DFT results

Within PBE, SnGeSi (Cm) is found to have a volume of 26 A^3/atom.

GeSi2N4 (Cc) was studied in HSE06@PBE, where its theoretical largest energy gap near the Fermi level equals 4.725 eV and its theoretical gap between the highest occupied and lowest unoccupied levels equals 4.725 eV.

NbMoS4 (P-6m2) (under +3% of biaxial strain in the (0001) plane) was studied in rVV10, where its cell parameter a equals 3.323 Å and its c-axis length equals 12.27 Å.

Within rev-vdW-DF2, an arsenic dopant on a sulfur site (site 1 of 4) in TaMo3S8 (P-6m2) (1 in 24) is found to have a N(E) within ~0.4 eV of E_F of 0.202 states/eV per atom.

A nitrogen dopant on an oxygen site in silver plumbite (C2/c) (25% N) was studied in PBE, where its cell parameter a equals 8.804 Å, its c-axis length equals 6.205 Å, its mean dopant–neighbour distance over the 4 closest atoms equals 2.202 Å and its relative change in volume per atom equals 0.503 %.

Within PBEsol, a slab model of the (100) surface of sodium hydrosulfide (about 11 Å thick (on the ordered crystal's own axes), with Ag for the outermost Na) is found to have an ionisation energy of 5.7 eV.

Within LDA, a neutral Si vacancy (site 5 of 5) in Co4NiSi10 (P-1) (30-atom cell) is found to have a N(E) within ~0.4 eV of E_F of 0.347 states/eV per atom.

Li2SrPbN2 (Fmmm) was studied in PET-OMat-S (machine-learned potential), where its volume equals 18 A^3/atom.

As measured, Sn (Fd-3m) has a volume of 34.19 Å³/atom (diffraction). α-tin was studied in RPBE, where its volume equals 38 A^3/atom.

Within PBE, a (11-20) slab of LiYS2 (R-3m) (7.7 Å film) is found to have a theoretical direct band gap of 2.256 eV.

A boron dopant on a silicon site (site 7 of 8) in ordered Si0.5Ge0.5 (P21) (1 in 16) was studied in MACE-MPA-0 (machine-learned potential), where its substitutional energy equals 1.0 eV.

The (10-10) surface of Zr2BC (R-3m) (4.8 Å film) was studied in AM05, where its work function equals 2.9 eV.

Within PBE, a neutral antimony antisite on the tellurium site in LiSbTe2 (R-3m) (under -1% of biaxial strain in the (0001) plane (on the ordered crystal's own axes), 28-atom cell, from the pure elements) is found to have an E_f of 0.9 eV.

Within PBEsol, the (11-20) surface of BGaAlSb3 (P3m1) (6.2 Å film) is found to have a surface energy per unit area of 0.4 J m⁻².

Within WC, a (100) film of Pd2InSb (about 8 Å thick (on the ordered crystal's own axes), with Au for the outermost In) is found to have a work function of 5.0 eV.

MgZnSi2O6 (R3) was studied in PBEsol, where its ρ equals 4.493 g cm⁻³, its mean nearest-neighbour distance equals 1.818 Å, its cell parameter a equals 4.755 Å, its c-axis length equals 13.70 Å and its mean separation ⟨d⟩ between silicon and its 6 closest neighbors equals 1.801 Å.

A (11-20) slab of SrMn2P2 (P-3m1) (7.5 Å film) was studied in PBEsol, where its work function equals 3.3 eV.

Within PBEsol, a neutral bismuth antisite on the nickel site in NiAs-type nickel bismuthide (P63/mmc) (32-atom cell) is found to have a N(E) within ~0.4 eV of E_F of 0.582 states/eV per atom.

Within PBE, a (010) slab of HfZrWN3 (Imm2) (4.5 Å film) is found to have a N(E) within ~0.2 eV of E_F of 0.310 states/eV per atom.

A (100) slab of In2GaP3 (I-4m2) (6.1 Å film) was studied in PBE+D3(BJ), where its ionisation energy equals 5.2 eV.

Within PBEsol, a (110) slab of ordered Hf0.5Ti0.5O2 (Pmc21) (3.6 Å film) is found to have an ionisation energy of 7.5 eV.

Within MACE-MPA-0 (machine-learned potential), HfWO4 (I-4m2) (remark: doubtful: it relaxed to a cell whose proportions differ from the given one's by over 8%) is found to have a volume of 14 A^3/atom.

Within LDA, GeSiO4 (P-421m) (remark: doubtful: it includes the strain energy of another functional's geometry) is found to have a ΔE_f of -2.6 eV atom⁻¹.

Within PBE, a platinum dopant on a nickel site (8-fold site) in Ti3Ni4 (R-3) (6.25% Pt) is found to have a N(E) within ~0.4 eV of E_F of 0.923 states/eV per atom.